1. Sr<sub>2</sub>SnS<sub>3</sub>F<sub>2</sub> in #62: PBE0 unit-cell edge length a 5.965 Å, lattice parameter b 18.947 Å, c 5.985 Å; vs experimental value: a = 5.936, b = 18.842, c = 5.949 Å (diffraction, on the paper's own axes)
2. 6H-B phase of Ba<sub>3</sub>NiSb<sub>2</sub>O<sub>9</sub>: r2SCAN0 (remark: in its own antiferromagnetic order) total magnetic moment per atom 0.00 μB per atom
3. CuMnO2 in C2/m: vdW-DF2 (remark: in its own antiferromagnetic order) total magnetic moment per atom 0.00 μB per atom
4. barringerite (Fe<sub>2</sub>P): r2SCAN+rVV10 formation energy -0.33 eV atom⁻¹; vs experimental value: formation enthalpy -163 kJ/mol, or -0.563 eV/atom (298 K)
5. 1T-VSe2 in P-3m1: rev-vdW-DF2 total magnetic moment per atom 0.19 μB per atom
6. rocksalt LiH: DFT-LDA (remark: without LO-TO splitting) top zone-centre optical mode 648 cm^-1; vs experimental value: highest zone-centre phonon 592 cm⁻¹ (zone-centre TO phonon)
7. α-NiS in #194: GGA-PBEsol G (polycrystalline average) 23.2 GPa, isotropic Young's modulus 66.4 GPa, isotropic Poisson's ratio 0.431, elastic stiffness coefficient c<sub>11</sub> 208 GPa, elastic stiffness coefficient c<sub>12</sub> 158 GPa, elastic stiffness coefficient c<sub>13</sub> 117 GPa
8. Tb3Fe5O12 in Ia-3d: PBE0 formation energy -2.55 eV atom⁻¹